Simulation summary

triclinic CuSe<sub>6</sub>Y<sub>3</sub> (P-1) by DFT-PBEsol => volume 24.1 Å³/atom
trigonal GaInSr (P3m1) by DFT-HSE06 (remark: doubtful: it relaxed to a cell whose proportions differ from the given one's by over 8%) => theoretical band gap 0.00 eV
tetragonal PdPt<sub>3</sub> (I4/mmm), +3% biaxial strain in the (001) plane by DFT-PBEsol => density of states within about 0.2 eV of the Fermi level 1.713 states/eV per atom, mean Fermi velocity 2.979 10⁵ m/s, mean in-plane stress, positive in tension 4.849 GPa
orthorhombic Ba<sub>3</sub>S<sub>4</sub>Sn (Pmm2) by r²SCAN+SOC => volume 31.4 Å³/atom
orthorhombic AlInSb<sub>2</sub> (Pmmn) by BEEF-vdW => volume 26.5 Å³/atom
Cs2SeCl4Br2 (I4/mmm), -1.5% biaxial strain in the (001) plane by DFT-PBEsol => theoretical smallest direct gap 2.495 eV
trigonal AlBPSb (P3m1) by DFT-r2SCAN => lattice constant a 3.767 Å, lattice constant c 6.356 Å, density 4.050 g/cm³, mean distance to the nearest neighbour 2.163 Å, shortest distance from B to its first shell of neighbours 1.996 Å, longest distance from B to its first shell of neighbours 1.996 Å
ScIr2Al3 (P6/mmm), on the lattice of YIr2Al3 by DFT-PBEsol => resistivity from phonons at 300 K (in the basal plane) 57.04 μΩ cm, resistivity from phonons at 300 K (along c) 16.04 μΩ cm, electron-phonon coupling constant λ 0.764, electrons' mean free path at 300 K 4.784 nm
tetragonal Al<sub>5</sub>PSb<sub>4</sub> (I-4), +2.4% biaxial strain in the (001) plane by PET-OMAD-S (machine-learned potential) => mean lattice thermal conductivity at 300 K 20.65 W/(m K), lattice thermal conductivity across the c axis at 300 K 21.57 W/(m K), lattice thermal conductivity along the c axis at 300 K 18.83 W/(m K), mean lattice thermal conductivity at 300 K with a single isotope of each element 20.94 W/(m K)
tetragonal CoNiS<sub>2</sub> (P-4m2) by LAK (remark: not the ground state) => magnetic moment 0.65 μB/atom
tetragonal AlNb<sub>3</sub>Ru<sub>4</sub> (I4/mmm) by DFT-PBEsol (remark: without LO-TO splitting) => highest zone-center phonon 327 cm-1
tetragonal SnTa<sub>2</sub> (I4/mmm) by DFT-PBEsol => volume 18.6 Å³/atom
cubic Nb<sub>3</sub>Sb (Pm-3n) by DFT (LDA) => volume 17.5 Å³/atom [experiment: volume = 18.24 Å³/atom (diffraction)]
tetragonal BeMgSb<sub>4</sub>Sn<sub>2</sub> (I-42m) by TASK (remark: doubtful: the gap is so narrow that the bands may be inverted) => electron effective mass 0.12 m_e
trigonal Bi<sub>3</sub>Sb<sub>2</sub>Te (P-3m1) by DFT-PBEsol => volume 31.6 Å³/atom
cubic Ag<sub>2</sub>CdCe (Fm-3m), on the lattice of CeAg2In by PBEsol+SOC => density of states within about 0.2 eV of the Fermi level 2.354 states/eV per atom, largest spin moment on one atom 0.539 μB, largest orbital moment on one atom, in size 0.621 μB
tetragonal AlGaNa<sub>2</sub>Se<sub>4</sub> (I-42m) by r²SCAN+D3(BJ)-ATM => lowest optical phonon at the zone centre (negative if imaginary) 74.00 cm⁻¹, mean electronic relative permittivity 5.471, long-wavelength refractive index (mean over directions) 2.339, birefringence (extraordinary less ordinary index) 0.265
Na2SiSeO6 (R3) by DFT-HSE06 => theoretical band gap 5.11 eV
tetragonal AgAlCd<sub>2</sub>Te<sub>4</sub> (I-42m), +3% biaxial strain in the (001) plane by DFT-PBEsol => volume 32.5 Å³/atom
V2Sn (I4/mmm), at 9 GPa by DFT (LDA) (remark: without LO-TO splitting) => highest zone-center phonon 309 cm-1
ZrMn4Cu (F-43m) by DFT-r2SCAN => formation energy 0.35 eV/atom
trigonal NbS<sub>3</sub>Se<sub>3</sub>Sn<sub>2</sub> (P3m1), at 2 GPa by rVV10 => lowest optical phonon at the zone centre (negative if imaginary) 26.46 cm⁻¹
monoclinic Pb<sub>4</sub>S<sub>3</sub>Se (C2/m) by DFT-r2SCAN (remark: doubtful) => mean electronic relative permittivity 14.70, long-wavelength refractive index (mean over directions) 3.834
cubic CdCl<sub>6</sub>Cs<sub>2</sub>Sr (Fm-3m), -1.6% biaxial strain in the (110) plane by DFT-PBEsol => lowest optical phonon at the zone centre (negative if imaginary) -42.63 cm⁻¹, mean electronic relative permittivity 3.000, long-wavelength refractive index (mean over directions) 1.732
rhombohedral OSc<sub>2</sub>Sn (R-3m) by DFT-PBEsol => bulk modulus 112 GPa
trigonal Au<sub>2</sub>SSnTe<sub>2</sub> (P3m1) by DFT-HSE06 => volume 23.7 Å³/atom
tetragonal MgO<sub>3</sub>Zn<sub>2</sub> (I-4m2) by DFT-PBEsol => lowest optical phonon at the zone centre (negative if imaginary) 117.0 cm⁻¹
tetragonal GaN<sub>4</sub>PZn<sub>2</sub> (I-4), +2% biaxial strain in the (001) plane by DFT-HSE06 => theoretical band gap 3.70 eV
Ta3In (Pm-3n) by PET-OMAD-S (machine-learned potential) => shear modulus (Hill average) 35.75 GPa, Young's modulus (Hill average) 100.4 GPa, elastic constant C11 300.2 GPa, elastic constant C12 110.2 GPa, elastic constant C44 15.96 GPa, Poisson's ratio (Hill average) 0.404
beta1-Cu3Al (Fm-3m), +0.75% uniaxial strain along [111] by DFT-PBEsol => density of states within about 0.2 eV of the Fermi level 0.267 states/eV per atom, mean Fermi velocity 11.72 10⁵ m/s, energy relative to the unstrained cell 0.562 meV/atom, uniaxial stress, positive in tension 2.042 GPa
rhombohedral Sb<sub>2</sub>Sn<sub>2</sub>Sr (R-3m) by OFR2 (remark: doubtful: it includes the strain energy of another functional's geometry) => formation energy -0.37 eV/atom
rhombohedral GePTe<sub>3</sub> (R-3), -1.5% biaxial strain in the (0001) plane by vdW-DF3-opt2 => lowest optical phonon at the zone centre (negative if imaginary) 55.88 cm⁻¹